Crystal	Symmetry	Case	measured	Theory	Remark	ω_max(Γ) [1/cm]
As2AuIn3Te2	P-4m2	-	-	PBEsol	without LO-TO splitting	205
K2MgSTe2Zn	Cm	lattice parameters set to K2ZnCdSTe2 values	-	PBEsol	without LO-TO splitting	369
S5SeW3	P3m1	-	-	GFN1-xTB (tight binding)	doubtful: it relaxed to a cell whose proportions differ from the given one's by over 8%; without LO-TO splitting	445
GeAsSe	Pnna	-3% biaxial strain in the (001) plane	-	rVV10	without LO-TO splitting	307
zinc blende MgSe	-	(111) biaxial strain, ε = +1.2%	-	r2SCAN	without LO-TO splitting	267
MoRuTi2	P4/mmm	-	-	rev-vdW-DF2	without LO-TO splitting	326
NiLi7	Fm-3m	-	-	PBEsol	without LO-TO splitting	456
LuS3Sc2	P-3m1	-	-	PBEsol	without LO-TO splitting	320
HgMg4Se2Te3	Imm2	-	-	HSE06	without LO-TO splitting	297
Ca2CuO3	Immm	under uniaxial strain of -2% in the [100] direction	unstrained Ca2CuO3 (Immm): highest zone-centre phonon = 670 cm⁻¹ (powder, FTIR transmission)	HSE06	without LO-TO splitting	645
bismuthinite (Bi2S3)	-	-	-	MACE-MPA-0+D3(BJ) (machine-learned potential)	without LO-TO splitting	302
Eu3InO	Pm-3m	-	-	HSE06	without LO-TO splitting	197
InGa2BSb4	Pm	+1% biaxial strain in the (001) plane	-	r2SCAN	without LO-TO splitting	484
InGa3PSb3	Pmm2	-	-	HSE06	without LO-TO splitting	316
chalcopyrite GeMgP2	-	under uniaxial strain of +0.8% in the [001] direction	-	PBEsol	without LO-TO splitting	380
CsPdBr3	C2/m	-	-	PBEsol	without LO-TO splitting	267
NbSi2TaY2	P-4m2	-	-	PBEsol	without LO-TO splitting	319
Ga3S2SeTe3Tl3	P1	under an applied pressure of 2 GPa	-	rVV10	without LO-TO splitting	315
CrV3	Immm	-	-	HSE06	without LO-TO splitting	305
GePb5Te6	C2/m	-	-	PBEsol	without LO-TO splitting	111
InRh2Zn	P4/mmm	(110) biaxial strain, ε = +2%	-	HSE06	without LO-TO splitting	207
B2 NiAl	Pm-3m	-	-	HISS	without LO-TO splitting	298
F6LaRh	R-3	-	-	SevenNet-0 (machine-learned potential)	without LO-TO splitting	514
MgRhCuSn	F-43m	-	-	r2SCAN	without LO-TO splitting	265